LDA+SOC gives La2SnI2 (R-3m, #166) (remark: doubtful: it includes the strain energy of another functional's geometry) a formation energy of -1.36 eV/atom.
N12-SX gives Ga2InPAs2 (P3m1) (+3% biaxial strain in the (0001) plane) a calculated band gap of 0.88 eV.
r2SCANh gives Mo3WTe8 (Imm2) (-0.75% biaxial strain in the (010) plane) a calculated band gap of 1.32 eV.
LDA predicts that FeMn3Pt3 (P1) has a density of states within about 0.4 eV of the Fermi level of 1.062 states/eV per atom and a largest spin moment on one atom of 3.241 μB.
HSE06 gives Mg5HgSTe5 (Pmm2, #25) a density of 4.322 g/cm³, a mean distance to the nearest neighbour of 2.722 Å, a lattice constant a of 4.515 Å, a lattice constant b of 4.515 Å, a lattice constant c of 18.70 Å and a mean distance from the Mg site to its 4 nearest neighbours of 2.732 Å.
LDA predicts that KGaBr6 (P1, #1) (remark: doubtful: the k-points may have missed a band edge, or a crossing of bands) has an electron effective mass of 2.75 m_e.
As measured, C10H6S2 (P-1) at ambient pressure has a volume of 11.80 Å³/atom (298 K, diffraction). rVV10 gives C10H6S2 (P-1, #2) (at 1 GPa) a volume of 10.5 Å³/atom.
r2SCAN gives Cu2HgSiS4 (I-42m, #121) a formation energy of -0.50 eV/atom.